beta-Li3Sb | HSE06@PBE | theoretical band gap: 1.21 eV; vs expt.: band gap 1.25 eV (β)
LiZnN [F-43m] | WC | theoretical band gap: 0.67 eV; vs expt.: band gap 1.98 eV (photoacoustic spectroscopy)
NaCl-type CaS, (111) in-plane biaxial strain of +1.6% | PBE0@PBE | theoretical band gap: 4.14 eV; vs expt.: unstrained CaS (Fm-3m): band gap 4.41 eV
zinc-blende AlP [F-43m], at 3 GPa | GGA-PBEsol | theoretical band gap: 1.39 eV; vs expt.: AlP (F-43m) at ambient pressure: band gap 2.52 eV
wurtzite CdS [P63mc, No. 186] | GGA-PBE | theoretical band gap: 1.10 eV; vs expt.: band gap 2.42 eV (wurtzite, at Γ)
InAl2PAs2 [I-4m2, No. 119], (001) in-plane biaxial strain of -0.75% | B3LYP | theoretical band gap: 2.49 eV
Zr2N2S [P-3m1, No. 164], pressurized to 2 GPa | B3LYP | theoretical band gap: 1.92 eV; vs expt.: Zr2N2S (P63/mmc): optical gap 2.9 eV (film, nanostructure, 99 nm, ellipsometry)
SrCd2Sb2 [P-3m1], on the lattice of SrZn2Sb2 | MS2 | theoretical band gap: 0.48 eV
WNbC2 [P-6m2, No. 187] | GGA-PBE | theoretical band gap: 0.00 eV
Li4HI3 [Pm-3m, No. 221] | vdW-DF-cx | theoretical band gap: 3.33 eV
cubic AlAs, uniaxially strained by +1% along [111], zero transverse strain | HSE06@PBE | theoretical band gap: 2.08 eV; vs expt.: unstrained AlAs (F-43m): band gap 2.16 eV
Si2GeSn [P-4m2] | DFT-LDA (remark: doubtful: the gap is so narrow that the bands may be crossed or inverted) | theoretical band gap: 0.12 eV
MgZnSSe [P3m1, No. 156] | DFT-LDA | theoretical band gap: 1.63 eV
InAlN2 [R3m, No. 160] | DFT-LDA | theoretical band gap: 0.89 eV; vs expt.: Al0.5In0.5N (alloy, wurtzite, P63mc): optical gap 2.56 eV (film, sputtered on sapphire, degenerate n-type 10^20-10^21 cm-3, Burstein-Moss shifted)
cubic BAs [F-43m, No. 216], (110) in-plane biaxial strain of -1.2% | GW (G0W0@PBE) | theoretical band gap: 1.61 eV; vs expt.: unstrained BAs (zincblende, F-43m): band gap 1.83 eV (single crystal, UV-Vis transmission)
1T-PdTe2 | revTPSS | theoretical band gap: 0.00 eV; vs expt.: band gap 0 eV (C6, a metal, no gap)